DFT results

PBEsol+D3 gives Sr2ZnO2ClBr (space group #107) a volume of 18.1 Å³ per atom. PET-OMat-S (machine-learned potential) predicts that In2GaAl3As4Sb2 (space group Cm) has a volume of 27.7 Å³ per atom. DFT (r2SCAN) gives WBiO4 (space group #30) a volume of 14.6 Å³ per atom. vdW-DF3-opt1 gives Ca2SiO4 (space group #55) a volume of 11.0 Å³ per atom. As measured, Ca2SiO4 (P21/c) has a volume of 12.32 Å³/atom (diffraction). DFT (r2SCAN) gives KBrF2 (space group #12) a volume of 23.9 Å³ per atom. DFT-PBEsol predicts that SnHfO3 (space group #160) (-1.5% (0001) biaxial strain) has a volume of 13.9 Å³ per atom. rVV10 gives GaI (space group #12) a volume of 38.0 Å³ per atom. MACE-MPA-0 (machine-learned potential) gives TiAu2 (space group #139) (-2.4% (100) biaxial strain) a volume of 17.1 Å³ per atom. Experimentally, unstrained TiAu2 (I4/mmm) has a volume of 16.74 Å³/atom (diffraction). optPBE-vdW predicts that Ag3SbS2Se2 (space group #5) has a volume of 26.1 Å³ per atom. DFT-PBEsol gives BaCaIrAgN (space group #74) a volume of 21.6 Å³ per atom. DFT (r2SCAN) gives Gd2Co2Si5Ge (space group Amm2) a volume of 15.9 Å³ per atom. DFT (r2SCAN) gives Nb2Mo3 (space group #166) a volume of 16.5 Å³ per atom.